At the GW (G₀W₀@PBE) level, ZnO (F-43m) shows a calculated minimum direct band gap of 1.524 eV. Experimentally, it has a band gap of 3.27 eV (zinc blende).
At the PBEsol level, InN6Sc5 (C2/m) (under biaxial strain of +1% in the (001) plane) shows a lattice constant a of 16.65 angstrom, a lattice parameter b of 3.219 angstrom, a lattice parameter c of 5.487 angstrom, a ρ of 5.081 g/cm^3, a mean NN distance of 2.219 angstrom and a minimum first-shell coordination distance d_min of Sc of 2.185 angstrom.
According to PBEsol, CoNi2Si6 (P-3m1) (-1.5% biaxial strain in the (0001) plane) has an out-of-plane strain normal to (0001) of 0.904 %.
At the PET-OMat-S (machine-learned potential) level, Al2BaHfO6 (P4/mmm) shows an elastic modulus C44 of 131.6 GPa, a ν (Hill average) of 0.246, a vL (polycrystal) of 6.862 km s⁻¹, a S-wave velocity of the polycrystalline material of 3.982 km s⁻¹ and a Debye temperature ΘD from the average sound velocity of 596.8 K.
According to GW (G₀W₀@PBE), iron diarsenide (FeAs2) (Pnnm) has a calculated band gap Eg of 0.45 eV. When FeAs2 (Pnnm) is measured, the band gap is 0.22 eV.
According to PBE+D3(BJ), cubic Li3Bi (Fm-3m) (+2.4% biaxial strain in the (001) plane, other dimensions held) has a lowest Γ-point phonon frequency excluding acoustic modes (imaginary reported as negative) of 167.6 cm-1.
At the SevenNet-0 (machine-learned potential) level, Ca2NiO6V (P4/mmm) shows a bulk modulus B of 128 GPa.
According to PBEsol, Mo2O12ReW (I4mm) (+2.4% [001] uniaxial strain) (remark: doubtful) has a mean density of states in a window of roughly ±0.4 eV centred on EF of 0.140 states/eV per atom and an elastic strain energy of 2.976 meV/atom.
According to r2SCAN, ordered Lu3Ga0.5Al0.5C (P4/mmm) (remark: doubtful) has a mean density of states in a window of roughly ±0.2 eV centred on EF of 0.106 states/eV per atom.
According to MACE-MPA-0 (machine-learned potential), Co3Fe4Pt (Cmmm) has a lowest Γ-point phonon frequency excluding acoustic modes (imaginary reported as negative) of 100.0 cm-1.
At the PBEsol level, Cu2InAlO4 (P-3m1) shows a bulk modulus B of 151 GPa.
According to PET-MAD-S 1.6 (machine-learned potential), NiTi (P21/m) (-4.5% biaxial strain in the (010) plane, other dimensions held) (remark: without LO-TO splitting) has an ω_max(Γ) of 304 cm-1.
According to PBEsol, ordered In0.75Ga0.25N (P-43m) (remark: doubtful: it includes the strain energy of another functional's geometry) has a ΔHf of -0.14 eV atom⁻¹.
At the RPBE level, Hf2O16Si4SnZr (Immm) (under biaxial strain of -3.6% in the (001) plane) shows a calculated band gap Eg of 2.43 eV.
At the PBE level, nickel disilicide (NiSi2) (Fm-3m) (at p = 4 GPa) shows a mean density of states in a window of roughly ±0.2 eV centred on EF of 0.296 states/eV per atom and a mean carrier speed at the Fermi energy of 6.691 10⁵ m/s.
At the PBE level, KLiBi2O6 (R32) shows an atomic volume of 14.8 Å³/atom.
At the MEAM (force field) level, Co2FeMn (P2/m) (under biaxial strain of +1.2% in the (010) plane) shows an elastic strain energy of 3.273 meV/atom and a ⟨σ∥⟩ (tension positive) of 3.746 GPa.
According to PBE, VW3 (Cmmm) (+1% biaxial strain parallel to (001), zero out-of-plane strain) has a mean density of states in a window of roughly ±0.2 eV centred on EF of 0.500 states/eV per atom, an elastic strain energy of 6.252 meV/atom and a ⟨σ∥⟩ (tension positive) of 6.184 GPa.
According to r2SCAN, Al2BiLaO6 (I-42m) has an atomic volume of 10.8 Å³/atom.
At the PBEsol level, AgB2NaSe4 (I422) (at p = 8 GPa) shows a lattice constant a of 6.868 angstrom, a lattice parameter c of 5.453 angstrom, a ρ of 6.046 g/cm^3, a mean NN distance of 2.221 angstrom, a minimum first-shell coordination distance d_min of Ag of 2.727 angstrom and a maximum first-shell bond length around silver of 2.925 angstrom.
According to LDA, Cr2Hf2N5Nb (R3m) has an atomic volume of 9.8 Å³/atom.
At the HSE03 level, AsNa3Se3 (P213) shows a calculated minimum direct band gap of 2.722 eV.
At the PET-OMat-S (machine-learned potential) level, CoPdSe2 (R-3m) shows a lowest Γ-point phonon frequency excluding acoustic modes (imaginary reported as negative) of 71.09 cm-1.
According to PW91, BiSScTe2 (R3m) has an effective mass of electrons of 0.67 m_e.
At the SevenNet-0 (machine-learned potential) level, Al8Ti3W (Amm2) shows an atomic volume of 15.8 Å³/atom.
At the PBEsol level, Co5MnNi4 (P3m1) (+1.5% [1-100] uniaxial strain) shows an atomic volume of 10.4 Å³/atom.
According to PBE0, ordered Ba0.5Sr0.5TiO3 (Cm) has a calculated minimum direct band gap of 4.551 eV. Measurements on Ba0.5Sr0.5TiO3 (alloy, Pm-3m) find a smallest direct gap of 3.96 eV (film, optical transmittance).
At the SevenNet-0 (machine-learned potential) level, O6PbSnSr2 (P4/mmm) (remark: without LO-TO splitting) shows an ω_max(Γ) of 684 cm-1.
According to PBE, Fe2Ni5 (C2/m) (+1.5% biaxial strain in the (001) plane) has a mean density of states in a window of roughly ±0.2 eV centred on EF of 1.058 states/eV per atom, a spin polarisation near the Fermi level of -69.36 % and a maximum site-projected spin moment of 2.749 μ_B.
At the CHGNet 0.3.0 (machine-learned potential) level, CMoNTi (P3m1) (+1% [1-100] uniaxial strain) shows an elastic strain energy of -0.051 meV/atom and a uniaxial normal stress (compression negative) of 1.443 GPa.
At the PBEsol level, Ba2Bi3KO9 (P-3m1) (keeping the KBa2Nb3O9 lattice) shows a calculated band gap Eg of 0.00 eV.
According to PET-MAD-S 1.6 (machine-learned potential), bcc zirconium has an atomic volume of 23.2 Å³/atom. In the lab, it shows a volume of 23.72 Å³/atom (diffraction).